According to revTPSS, CsTmZnTe3 in Cmcm has a unit-cell edge length a of 4.344 Å, a unit-cell edge length b of 17.195 Å and a lattice parameter c of 11.477 Å. In experiments on it, a = 4.347, b = 16.712, c = 11.516 Å (153 K, diffraction, on the paper's own axes).
According to DFT (r2SCAN), LiGaSe2 in Pna2_1 has an E_form of -1.1 eV per atom.
According to r2SCAN0, Ru2TiGe in Fm-3m has a computed band gap of 1.4 eV.
At the PBE0 level, Mn3O4 in I4_1/amd shows a computed band gap of 3.7 eV.
According to HSE06+D3, Cs2CdGe3Se8 in P212121 has a mean atomic volume of 30 Å3/atom. As measured, it has a volume of 31.10 Å³/atom (293 K, diffraction).
According to DFT (PBEsol), zinc-blende AlP in F-43m has a longitudinal acoustic velocity (vL) of 7.92 km/s, a shear-wave speed of 4.41 km/s and a T_Debye of 530 K. In experiments on it, the Debye temperature is 687 K (300 K).
At the DFT (r2SCAN) level, Cr2N in P-31m (remark: in its own antiferromagnetic order) shows a total magnetic moment per atom of 0.0 μB per atom.
At the PBE0 level, demicheleite-(Br) (BiSBr) in Pnma shows an E_form of -0.6 eV per atom. Measurements on BiSBr (Pnma) find a formation enthalpy of -0.5811 eV/atom (powder, 298 K, decomposition pressure measurements).
At the G0W0@r2SCAN, plus r2SCAN's shift by spin-orbit coupling level, tetragonal TlInSe2 in I4/mcm (on the r2SCAN+rVV10 structure) shows a computed band gap of 1.3 eV. In experiments on TlInSe2 (I4/mcm), the band gap is 1.22 eV (single crystal, 300 K, indirect).
According to B3LYP, Cs3Sb2I9 in P-3m1 has a mean atomic volume of 54 Å3/atom. Experiment gives it a volume of 45.73 Å³/atom (diffraction).
At the PET-OMat, Reuss's bound at 300 K, on a structure that the potential relaxed and DFT didn't level, karrooite (MgTi2O5) shows a bulk modulus B0 of 152 GPa. When it is measured, the bulk modulus is 165 GPa (karrooite (pseudobrookite type), ordered cations, K' fixed at 4, high-pressure X-ray diffraction).
According to r2SCAN+rVV10, Ni has a total magnetic moment per atom of 0.7 μB per atom. When it is measured, the saturation moment per atom is 0.6 μB (bulk).